Simulation summary

Compound & Space group & Functional & Magnetic moment [Bohr magnetons per atom] & measured \\
\hline
HgN4P2 & #82 & r²SCAN+rVV10 & 0.00 & - \\
H6NaRh2 & #225 & r²SCAN & 0.00 & - \\
CuF6Mn2 & #1 & r²SCAN+U & 0.44 & - \\
PTi2 & #189 & r²SCAN & 0.00 & - \\
B3Ca5N5Ni2 & #99 & PBE & 0.00 & - \\
C4Cl7N3 & #143 & r²SCAN+D4 & 0.00 & - \\
AgAuCl6K2 & #14 & r²SCAN+rVV10 & 0.00 & - \\
NaEu3GdS5 & Cm & PBE & 1.40 & - \\
F2K & #139 & r²SCAN+rVV10 & 0.00 & - \\
AgCs2F6Hg & #139 & r²SCAN+rVV10 & 0.00 & - \\
BaMoO3(SeO3) & P3m1 & r²SCAN+U & 0.00 & - \\
GdLuO3 & #161 & r²SCAN & 0.00 & - \\
Pd2TeO6 & P312 & r²SCAN & 0.00 & - \\
M-type GdTaO4 & C2/c & r²SCAN & 0.00 & saturation moment per atom 1.147 μB (powder, saturating magnetisation at 2 K and 9 T) \\
Fe2Ge2LiSc & #31 & r²SCAN & 0.00 & - \\
Ti4TaSi3 & I4/mcm & r²SCAN & 0.12 & - \\